Within HSE, orthorhombic BaBr2 (space group Pnma) is found to have a calculated energy band gap of 5.53 eV.

orthorhombic LaFeO3 (space group Pnma) (on the r2SCAN+U structure) was studied in G₀W₀@r2SCAN, where its calculated energy band gap equals 2.84 eV.

LiNb3O8 (space group P21/c) was studied in r2SCANh, where its calculated energy band gap equals 4.48 eV. Experiment gives it a band gap of 3.89 eV (powder, optical absorption edge).

half-Heusler SnNiZr was studied in r²SCAN, where its calculated energy band gap equals 0.60 eV. As measured, it has a band gap of 0.46 eV (activation of high-temperature resistivity).